Simulation summary

triclinic Pb4S2SeTe (P-1, #2), point defect As_Te, sublattice concentration 1/4
functional: HSE06
theoretical widest gap near the Fermi level: 0.696 eV
theoretical gap between filled and empty levels: 0.000 eV

Fe4Al3, (001) film, about 10 Å thick ({100} on the underlying cubic axes), with In for the outermost Al
functional: HSE06
net moment: 1.54 μB per atom

monoclinic Pb4Sn4Se3Te5 (Cm, #8), point defect Se_Te[0] (site 1 of 4), 32-site supercell, all Δμ = 0 relative to the elemental phases
functional: HSE06
defect formation energy: -0.20 eV

LiMnPt2Sn2 (P-4m2)
functional: HSE12s
density of states within about 0.4 eV of the Fermi level: 0.407 states/eV per atom
spin polarisation near the Fermi level: -6.06 %
largest spin moment on one atom: 4.576 μB
energy of mixing from LiPtSn and MnPtSn in the F-43m structure: 6.901 meV/atom

zinc-blende MgTe, point defect P_Mg, sublattice concentration 1/16
functional: PBEsol+SOC
remark: doubtful
theoretical widest gap near the Fermi level: 0.568 eV
experiment: undoped MgTe (F-43m): band gap = 3.6 eV

tetragonal Bi2OS2 (P4/nmm, #129)
functional: rVV10
lattice constant a: 4.009 Å
lattice constant c: 14.15 Å
experiment: a = 3.961, c = 13.808 Å (powder XRD)

tetragonal Ti3Al (I4/mmm, #139), point defect Va_Al[0], 36-atom simulation cell
functional: PBEsol
density of states within about 0.4 eV of the Fermi level: 1.122 states/eV per atom

trigonal In3GaAs4 (P3m1, #156), (11-20) slab, 8.4 Å thin film
functional: r²SCAN+D4
theoretical band gap: 1.50 eV
experiment: bulk In3GaAs4 (alloy, F-43m): band gap = 0.57 eV (13 K, photoluminescence)

Y3Ag3Al8 (C2/m), Ge substituting for Al (5-fold site), 1 in 16
functional: r2SCAN
lattice constant a: 13.37 Å
lattice constant b: 9.814 Å
lattice constant c: 4.356 Å
mean distance from the doped site to its 5 nearest neighbours: 2.670 Å
change in volume per atom: -0.147 %

tetragonal CoCu3Al4 (P4/mmm, #123), (110) slab, 10.3 Å thin film
functional: HSE06
net moment: 0.14 μB per atom

monoclinic Sn3Ge2 (Cm, #8), point defect Sb_Sn (site 6 of 6), sublattice concentration 1/18
functional: PBEsol
substitution energy: 0.06 eV

Hf4SnC2Se (P-6m2)
functional: r2SCAN
volume: 16.6 Å³ per atom